Simulation summary

monoclinic AlInSe2Te (#8), two-dimensional crystal, 1 layer by LDA (remark: doubtful: it includes the strain energy of another functional's geometry) → ΔE_f -0.46 eV per atom
TiNiSi2 (Pmn21) by PBEsol → cell volume per atom 12.7 Å³/atom
CdTe (cadmium(II) telluride), (1 1 0) slab, 13.9 Å film by PBEsol → surface energy γ 0.28 J m⁻²
3R-tungsten(IV) sulfide by GLLB-SC → computed E_gap 1.38 eV; vs expt.: optical gap = 2.07 eV (3R)
cubic SnCo2V (#225) by PBEsol → largest local spin magnetic moment μ_spin 1.055 Bohr magnetons
monoclinic AlIn4PAs4 (#8), neutral indium vacancy (site 1 of 4), 30-atom cell, from the pure elements by LAK (remark: doubtful: it includes the strain energy of another functional's geometry) → defect formation enthalpy ΔH_f 4.08 eV
(11-20)-oriented rhombohedral Al3Ga2As3Sb2 surface (#160), 4.2 Å film by PBEsol → average nearest-neighbor distance ⟨d_NN⟩ 2.471 Å, film thickness t from the outermost nuclear positions 2.986 Å, minimum nearest-neighbour distance 2.398 Å
trigonal SnPbSe3 (#156), two-dimensional crystal, 1 layer by r2SCAN+rVV10 (remark: doubtful) → workfunction 6.05 eV
(0 0 1)-oriented monoclinic Al3Ag surface (#12), 9.6 Å film by PBEsol → near-Fermi-level density of states (DOS, window half-width ≈ 0.2 eV) 0.365 states/eV per atom
MgZn3S4 (P3m1), (11-20) surface, 7.7 Å film by RPBE → IP 6.21 eV
tetragonal BiY2O2 (#139) by r2SCAN → near-Fermi-level density of states (DOS, window half-width ≈ 0.4 eV) 0.119 states/eV per atom
(11-20)-oriented trigonal Cu2Co surface (#164), 5.0 Å film by PBEsol → average nearest-neighbor distance ⟨d_NN⟩ 2.378 Å, film thickness t from the outermost nuclear positions 3.665 Å, minimum nearest-neighbour distance 2.299 Å
3R-niobium(IV) sulfide, two-dimensional crystal, 1 layer by RPBE → near-Fermi-level density of states (DOS, window half-width ≈ 0.2 eV) 0.870 states/eV per atom
Pd (palladium) by PBE → cell volume per atom 15.3 Å³/atom; vs expt.: volume = 14.75 Å³/atom (diffraction)
trigonal YBr (yttrium monobromide) (#164), two-dimensional crystal, 3 layers by r2SCAN+D3(BJ) → cleavage energy E_cl 0.24 J m⁻²
SnAsSe3 (R-3), sheet, 1 layer by rev-vdW-DF2 → computed min. direct gap 0.738 eV
(11-20)-oriented rhombohedral AgCo surface (#166), 5.4 Å film by WC → net spin moment 0.91 μB/atom
(11-20)-oriented trigonal HfSiC2 surface (#156), 8.4 Å film by HSE06@PBE → EA 2.20 eV
triclinic WNbS3Se (#1), phosphorus substituting for selenium (next to 2 Nb and 1 W), 1 in 4 by rVV10 → energy of substitution 1.34 eV
LiTlGe (P63mc), Sn substituting for Tl, 25% Sn by PBEsol → near-Fermi-level density of states (DOS, window half-width ≈ 0.4 eV) 0.286 states/eV per atom
(1 0 0)-oriented tetragonal Ga2Nb3 surface (#127), 6.9 Å film by PBE → near-Fermi-level density of states (DOS, window half-width ≈ 0.2 eV) 0.910 states/eV per atom
orthorhombic Ru2HfSrGe2 (#31) by PET-OMat-S (machine-learned potential) (remark: without LO-TO splitting) → ω_max(Γ) 244 cm^-1
B2 caesium hydride by HSE06 → computed E_gap 3.54 eV; vs expt.: CsH (Fm-3m): band gap = 4.4 eV (at zero pressure)
orthorhombic Si2N2O (disilicon dinitride oxide) (#36), (1 1 0) slab, 4.7 Å film by PBE → computed E_gap 3.71 eV